La2SrO4 in I-42d, No. 122 was studied in r2SCAN, where its optical permittivity ε_opt equals 4.55, its lowest optical phonon frequency at Γ equals 70 cm^-1, its ω_max(Γ) with LO–TO splitting equals 525 cm^-1 and its mean polar phonon frequency equals 153 cm^-1.
Within HSE06 fit to orders, Monte Carlo, ilmenite-type NiMnO3 in R-3 (transition: Curie) is found to have a TC from Jij fitted to HSE06 energies of spin configurations of 234 K. As measured, it has a Curie temperature of 164 °C, or 437 K (ilmenite).
Within r2SCAN+U, CuNb2O6 in P222 (remark: the magnetic order is undecided) is found to have a max. atomic moment of 0.71 μB, a Js of 0.05 T and a ferromagnetic stabilization energy relative to the lowest competing magnetic order of -2 meV per magnetic atom.
Within r2SCAN, GaScO3 in I-4m2, No. 119 is found to have a shear modulus of 79 GPa and an E-modulus of 208 GPa.
Within r2SCAN+rVV10, TaC in P6_3/mmc, No. 194 is found to have a volume of 11.3 Å³/atom. In experiments on TaC (Fm-3m), the volume is 11.04 Å³/atom (diffraction).
Within HSE06, Zn2Ni4Ti4Ge5 in I-4, No. 82 is found to have a calculated smallest direct band-gap energy Eg,dir of 0.89 eV, a crystal density of 6.71 g/cc and a formation energy with respect to competing phases of 137 meV/atom.
Mg5ZnNO10H7F4 in P2_1, No. 4 was studied in HSE06, where its calculated smallest direct band-gap energy Eg,dir equals 4.17 eV.
LiMgScWN4 in Pc was studied in r2SCAN, where its shear modulus equals 55 GPa and its E-modulus equals 143 GPa.
rutile GeO2 in P42/mnm was studied in a calculation of effective masses (r2SCAN on HSE06's structure, without spin-orbit coupling), where its electron density-of-states effective mass equals 0.27 m0, its density of states effective mass of holes mdh equals 1.37 m0, its direction-averaged hole mass equals 1.39 m0, its smallest splitting between the lowest and next conduction bands near the conduction band minimum equals 4.04 eV, its electron effective mass in the lightest direction equals 0.24 m0 and its electron effective mass in the heaviest direction equals 0.30 m0.
Within r2SCAN+U, Cu5Ag3O4 in C2/m, No. 12 is found to have a K0 of 85 GPa.
Ni5O4S in P63/mmc was studied in r2SCAN, at 300 K with vibrations, where its r2SCAN volume at 300 K including vibrational effects equals 10.03 Å³/atom.
K3NaMg2Si2O8 in Pca21 (temperature: 300) was studied in r2SCAN+rVV10, where its fractional four-phonon contribution to the inverse lifetime of heat-carrying phonons at 300 K from Boltzmann transport theory at the r2SCAN level equals 32.0 % and its phonon mean free path at 50% cumulative lattice thermal conductivity at 300 K (BTE, r2SCAN) equals 0.8 nm.
SrPbO3 in R-3 was studied in a learned potential, harmonic, on a structure that the potential relaxed and DFT didn't, where its lowest zone-center optical phonon frequency (MLIP, imaginary shown as negative) equals 102 cm^-1, its ω_max(Γ) (MLIP, no LO-TO splitting) equals 568 cm^-1, its phonon ω_min over cell-doubling q (ML potential, < 0 if imaginary) equals 30 cm^-1, its frequency of the most unstable phonon mode with a machine-learned interatomic potential (negative, or 0 if all modes are stable) equals 0 cm^-1, its MLIP maximum phonon frequency equals 578 cm^-1 and its average phonon frequency from a machine-learning interatomic potential equals 287 cm^-1.
CsTaMoReTe3 in P21/m was studied in r2SCAN, where its shear modulus equals 15 GPa and its E-modulus equals 38 GPa.
Within r2SCAN, GaCr3V3Ge in Ia-3, No. 206 is found to have a calculated Eg of 0.00 eV.
Within DD-r2SCANH with spin-orbit coupling, GaSbSeS2 in Cmc2_1, No. 36 is found to have an Eg^dir − Eg (DD-r2SCANH) of 0.04 eV.
Within r2SCAN, YSi3O in P-3m1, No. 164 is found to have a crystal density of 3.42 g/cc, a formation energy with respect to competing phases of 9 meV/atom and a cohesive energy of the solid of 5.61 eV per atom.
Within r2SCAN+rVV10, Sb2S3 in R-3m is found to have a formation energy per atom of -0.24 eV per atom. Experimentally, Sb2S3 (amorphous) has a formation enthalpy of -35.2 kcal/mol, or -0.305 eV/atom (298 K, orange form).
Within r2SCAN, Ru2TiSc in Fm-3m, No. 225 (spin-orbit: if heavy) is found to have a ρ(300 K) for 8 nm × 8 nm wire (r2SCAN, SOC-corrected where applicable) of 16.6 uOhm cm.
Within AMSET (on r2SCAN's bands), phenacite-type Zn2GeO4 (wavelength: 266, thickness: 1200, diameter: 40, bias: 3, gap: HSE06, bands: semilocal) is found to have an electron mobility in the photodiode of 77.0 cm² V⁻¹ s⁻¹ and a μh (photodiode) of 1.5 cm² V⁻¹ s⁻¹.
Within r2SCAN+rVV10, CuIn2AsTe2 in I-4m2 is found to have a volume of 29.3 Å³/atom.
ordered Hg0.5Zn0.5S in I-42d, No. 122 was studied in r2SCAN, where its calculated Eg equals 0.98 eV.
A (12-1) slab of Sn2Ag2Te3 in P2_1/c, No. 14 was studied in r2SCAN+rVV10 (remark: perhaps lowered by a distortion), where its surface energy σ equals 0.38 J/m2.
Within r2SCAN, a (10-10) slab of C40 NbSi2 is found to have a vacuum work function of 3.95 eV. When NbSi2 (P6222) is measured, the work function is 4.18 eV (298 K).